Simulation summary

HSE06 hybrid DFT gives WPN [P3m1] a volume of 12.1 Å³/atom.

r2SCAN meta-GGA gives the (001) surface of Ba₄Zr₃TiO₁₂ [P4/mmm] an adsorption energy of NH3 on a metal or metalloid ion of -0.84 eV.

HSE06 hybrid DFT gives CeThO₄ [I4₁/amd] a calculated band gap of 3.53 eV.

r2SCAN meta-GGA predicts that a neutral N vacancy in Zr36Cd18N19 [Amm2] (N-rich) has a formation energy of 1.40 eV.

GGA-PBEsol gives Cr₇C₅ [Pnma] a shear modulus of 158 GPa and a Young's modulus of 411 GPa.

r2SCAN0 gives Ba₄HfO₆ [R3̄c] a formation energy of -3.14 eV/atom.

r2SCAN meta-GGA predicts that the (101̄1) surface of LaNi₂H₆ [P6/mmm] (remark: on (10−11), nearest to Ni) has a barrier to splitting adsorbed H2 in r2SCAN of 1.00 eV, a barrier to splitting gaseous H2 in r2SCAN of 0.88 eV, an energy of H2's fragments side by side in r2SCAN of 0.07 eV and a transition-state energy for splitting H2 in r2SCAN of 0.88 eV.

r2SCAN meta-GGA gives W₂Co₃Si Laves phase a density of 13.40 g/cm³, an energy above competing phases of 24 meV/atom, a cohesive energy of 5.97 eV/atom and a states at Fermi level of 0.88 per eV per atom.

r2SCAN meta-GGA gives Cu₂ReO₅ [P1̄] a formation energy of -1.20 eV/atom.

r2SCAN meta-GGA gives the (201̄) surface of InAl₄N₅ [P2₁] a surface energy of 2.16 J/m2.

r2SCAN meta-GGA predicts that the (001) surface of Zr₂Se₃S₃ [Pm] has a surface energy of 0.04 J/m2.

r2SCAN meta-GGA gives ThHf₂N₂ [R3̄m] a net magnetic moment of 0.00 μB/atom.

HSE06 hybrid DFT predicts that Y3BiO6 [Ia-3] has a calculated band gap of 3.53 eV.

GGA-PBEsol predicts that Cu₁₆CdGa₁₅Se₁₆S₁₅At [P1] has a shear modulus of 32 GPa and a Young's modulus of 83 GPa.

r2SCAN+U gives Pb₂HfO₄ [R3̄m] a net magnetic moment of 0.00 μB/atom.

GGA-PBEsol gives the (311) surface of NaCl-type ScO a surface energy of 1.36 J/m2.

r2SCAN meta-GGA gives NaTi2W7Si18N36 [P-6m2] a largest atomic moment of 0.14 μB, a magnetisation of 0.02 T and a size of the spin polarisation at Fermi level of 24 %.

r2SCAN meta-GGA predicts that the (0001) surface of La2IrCl2 [P-3m1] (slab: large) has an adsorption energy of H by r2SCAN of -0.46 eV, an adsorption energy of CO by r2SCAN of -0.03 eV and an adsorption energy of H less that of CO by r2SCAN of -0.43 eV.

r2SCAN meta-GGA gives the (001) surface of Na₃LiNiSn₄O₁₂ [P2/m] (on: anion) an adsorption energy of CH3 on an anion of -0.07 eV.

r2SCAN meta-GGA gives neutral V_N in Ti₈CN₄ [P4̄m2] a change of the net moment by a vacancy of 0.00 μB.

r2SCAN meta-GGA predicts that Sc10Pt4Cu3Ag3Sn6Sb4 [P2] has a net magnetic moment of 0.00 μB/atom.

r2SCAN meta-GGA predicts that LiZr₃Zn₄ [Im3̄m] has a volume of 17.9 Å³/atom.

HSE06 hybrid DFT gives Sn₂P₂Se₆ [R3̄] a calculated least direct gap of 1.76 eV. In experiments on Sn2P2Se6 (Pc), the band gap is 2.0 eV (77 K).

HISS predicts that Ba₂LuZrHO₅ [I4mm] has a calculated band gap by HISS of 5.55 eV and a calculated excess of the least direct gap over the band gap by HISS of 0.50 eV.